DFT results

r2SCAN meta-GGA run on Sn₂PbSi (space group P6̄m2), uniaxial strain ∥ [0001]: -2% finished: volume = 32.1 Å³/atom
MACE-MPA-0 (machine-learned potential) run on TaV2N (space group C2/m) finished: lowest optical phonon at the zone centre (negative if imaginary) = 94.94 cm⁻¹
r2SCAN meta-GGA run on SrCu2GeS3Se (space group P1) finished: mean electron effective mass = 0.47 m_e
r2SCAN meta-GGA run on ZrNiAuAl (space group P3̄m1) finished: resistivity from phonons at 300 K (in the basal plane) = 29.88 μΩ cm, resistivity from phonons at 300 K (along c) = 79.72 μΩ cm, electron-phonon coupling constant λ = 0.325, electrons' mean free path at 300 K = 6.276 nm
DFT (PBEsol) run on ordered Mg₀.₄Cd₀.₆Te (space group I4̄m2), uniaxial strain ∥ [100]: +2.4% finished: lowest optical phonon at the zone centre (negative if imaginary) = 28.61 cm⁻¹
vdW-DF-cx run on Al₃B₂NAs₄ (space group R3m), in the unit cell of Ga₃B₂NAs₄ finished: calculated band gap = 0.00 eV
DFT (PBEsol) run on Mg₃Au₂Cu (space group Cmmm) finished: lowest optical phonon at the zone centre (negative if imaginary) = 26.33 cm⁻¹
DFT (PBEsol) run on Mo₄ZrN₄ (space group I4/m) finished: density = 9.000 g/cm³, mean distance to the nearest neighbour = 2.148 Å, lattice constant a = 6.804 Å, lattice constant c = 4.233 Å, mean distance from the Mo site to its 5 nearest neighbours = 2.164 Å
MACE-MPA-0 (machine-learned potential) run on Ba₂Sc₂O₅ (space group C2/m) (remark: without LO-TO splitting) finished: highest zone-center phonon frequency = 580 cm-1
r2SCAN meta-GGA run on LaAlGa2O6 (space group R-3) finished: static dielectric constant = 14.9
HSE06 hybrid DFT run on MgSnN2 (space group I-42d) finished: calculated smallest direct gap = 2.224 eV, hole mass (harmonic mean over directions) = 0.463 m_e; vs measured: MgSnN2 (alloy, Fm-3m): band gap = 2.3 eV
r2SCAN+SOC run on Ca₄Mg₂SbAsBi₂ (space group Cm) (remark: doubtful: it includes the strain energy of another functional's geometry) finished: formation energy = -1.01 eV/atom
r2SCAN meta-GGA run on Y₆InBiO₂ (space group Fm3̄m), +1% strain along [110], no Poisson relaxation (remark: without LO-TO splitting) finished: highest zone-center phonon frequency = 355 cm-1
r2SCAN+SOC run on MgRuIrSn (space group Imm2) finished: calculated band gap = 0.00 eV
DFT (PBEsol) run on CaAg₃Si₂ (space group P6/mmm) finished: volume = 18.7 Å³/atom
SevenNet-0 (machine-learned potential) run on ZrAlC2 (space group P4/mmm) finished: formation energy = -0.03 eV/atom